compound, symmetry, system, functional, remark, result, measured
Ba6Pt2Zn, P-31m, -, r2SCAN, -, atomic volume 46.9 Å³ per atom, -
Y3VO6 (yttrium vanadium oxide), R-3, -, Boltzmann equation in the hybrid HSE06, -, "relative weight of the Wigner coherence term in κ_lat at 300 K (BTE with the HSE06 hybrid functional) 6.40 %; mean phonon Γ/ω (HSE06, 300 K) 1.8 %", -
Ca3ZnO4, P4/mmm, -, r2SCANh, without LO-TO splitting, highest optical phonon frequency at Γ 626 cm^-1, -
Cu2Al2TeS3, C2, -, phonons at Γ and the response to a field (r2SCAN), -, zero-frequency dielectric constant ε(0) given to AMSET 8.8; effective polar optical phonon energy 48 meV, -
Li2IrGa intermetallic, F-43m, -, r2SCAN, -, magnetic moment 0.00 μ_B/atom, -
Zn2W3O8 (zinc tungsten oxide), P63mc, -, r2SCAN+U, -, ΔHf -1.88 eV atom⁻¹, -
perovskite CaRuO3, -, -, r2SCAN, -, minimum plasma energy over polarizations 2.42 eV; middle principal plasma frequency normalised by the highest 0.92; solar absorption efficiency of a flat surface 67 %; light transmittance τv of a layer of thickness 10 nm under daylight illumination 70 %; plasmonic figure of merit −ε′/ε″ at 633 nm 0.00; reflectance at 633 nm 18 %, -
(1 0 0)-oriented Sc5Ge2Se2 surface, Cmce, -, r2SCAN, -, work function Φ 3.51 eV, -
(2 1 0)-oriented NaSrHfSbO6 surface, F-43m, -, r2SCAN, may be polar, surface energy σ 1.68 J/m^2, -
AgPtPS2, Cmc21, -, rev-vdW-DF2, -, magnetic moment 0.00 μ_B/atom, -
PdCrTiO6 (palladium chromium titanium oxide), P42nm, -, r2SCAN, -, calculated density 5.49 g/cc; E_hull (compound itself excluded from the hull) 42 meV per atom; cohesive energy (E_coh) 5.19 eV atom⁻¹, -
KNO3, R3m, -, the Bethe-Salpeter equation for an X-ray absorption spectrum (on r2SCAN's bands), -, BSE absorption cross-section at the first N K-edge peak 7.25 Mb, -
CoIn3 intermetallic, P42/mnm, -, linear response in PBEsol, -, total EPC strength 0.18, -
Cd2ZnS3 (cadmium zinc sulfide), Imm2, -, Boltzmann equation in r2SCAN, -, off-diagonal share of the lattice thermal conductivity at 300 K from r2SCAN Boltzmann transport 0.80 %; max/min LTC anisotropy at 300 K (DFT-r2SCAN + BTE) 1.19; minimum over directions of the lattice thermal conductivity κl at 300 K from r2SCAN Boltzmann transport 9.23 W m-1 K-1; r2SCAN BTE mode-averaged phonon linewidth normalized by frequency at 300 K 1.01 %; isotropic average of the lattice thermal conductivity at 300 K at the r2SCAN level 10.1 W m-1 K-1, -
Cu2Al2SeS3, C2, temperature: 300, HSE06, -, "highest principal lattice thermal conductivity at 300 K from the Peierls–Boltzmann equation with the HSE06 hybrid functional 5.81 W m-1 K-1; directionally averaged lattice thermal conductivity κL of the isotopically pure crystal at 300 K from the HSE06 phonon BTE 5.59 W m-1 K-1; relative weight of the four-phonon channel in the scattering of phonons that carry heat, from HSE06-based Boltzmann transport at 300 K 13.2 %; phonon mean-free-path at a normalised accumulated thermal conductivity of 0.5 at 300 K (Peierls–Boltzmann equation, HSE06) 193.6 nm; κ_lat (a axis, 300 K, HSE06 BTE) 5.79 W m-1 K-1; lattice contribution to the thermal conductivity along b at 300 K (Boltzmann transport, HSE06 hybrid functional) 5.26 W m-1 K-1", -
Ca4GaSi3, Pmm2, -, r2SCAN+rVV10, -, current spin polarisation (positive for majority spin) 0.00 %; rms electron velocity at the Fermi level 5.12 10⁵ m/s; smallest unscreened plasma frequency for any polarisation direction 0.66 eV; ρ0λ 43.6 10⁻¹⁶ Ω m²; ρλ along the best axis 23.2 10⁻¹⁶ Ω m²; resistivity–mean free path product along the least favorable axis 409.4 10⁻¹⁶ Ω m², -
Bi2In2Te5 (bismuth indium telluride), P-3m1, -, r2SCAN+rVV10, -, middle principal plasma frequency normalised by the highest 1; solar absorption efficiency of a flat surface 43 %; light transmittance τv of a layer of thickness 10 nm under daylight illumination 14 %; plasmonic figure of merit −ε′/ε″ at 1550 nm 0.00; reflectance at 1550 nm 43 %; polarization contrast in reflectance at 1550 nm 12 points, -
Ba7Bi3O2, I4/mmm, -, r2SCAN, -, "width of the hyperbolic energy window 0.00 eV; CIELAB chroma 5; L* 64; a* (+ red, − green) -5; b* component in CIE L*a*b* color space 1; minimum plasma energy over polarizations 1.19 eV", -
Sr2Pd3Tl5 intermetallic, Cmc21, -, r2SCAN, -, ΔHf -0.43 eV atom⁻¹, -
A15 Cr3Si, -, -, "r2SCAN, from the optical spectrum", -, "ωp,intra 4.21 eV", -
Mo5As4 (molybdenum arsenide), I4/m, -, r2SCAN, -, "width of the hyperbolic energy window 0.00 eV; CIELAB chroma 3; L* 75; a* (+ red, − green) 3; b* component in CIE L*a*b* color space 0.0; minimum plasma energy over polarizations 2.40 eV", -
Hf2Cd intermetallic, I4/mmm, -, "the Boltzmann equation for a metal (on r2SCAN's electron-phonon coupling, with PBEsol's spin-orbit correction)", -, "electronic mean free path ℓ at T = 300 K from r²SCAN, with any spin–orbit coupling correction included 6.1 nm; intrinsic (phonon-limited) resistivity ρe-ph at T = 300 K (r²SCAN plus SOC correction, if any) 38.27 μΩ-cm; r2SCAN resistivity of a square wire of width 8 nm at 300 K, including any spin-orbit correction 47.3 μΩ-cm; τ_Drude (300 K, r2SCAN, SOC-corrected where applicable) 9.9 fs; resistivity anisotropy ρ_max/ρ_min 1.29; electrical resistivity due to phonon scattering at 300 K along the least resistive direction 35.41 μΩ-cm", -
Sc3IrC4 (scandium iridium carbide), C2/m, -, r2SCAN, -, atomic volume 11.6 Å³ per atom, volume = 11.57 Å³/atom (diffraction)
brannerite-type ThTi2O6, -, -, Boltzmann equation in r2SCAN, -, off-diagonal share of the lattice thermal conductivity at 300 K from r2SCAN Boltzmann transport 13.84 %; max/min LTC anisotropy at 300 K (DFT-r2SCAN + BTE) 1.79; minimum over directions of the lattice thermal conductivity κl at 300 K from r2SCAN Boltzmann transport 2.95 W m-1 K-1; r2SCAN BTE mode-averaged phonon linewidth normalized by frequency at 300 K 6.19 %; isotropic average of the lattice thermal conductivity at 300 K at the r2SCAN level 3.99 W m-1 K-1, -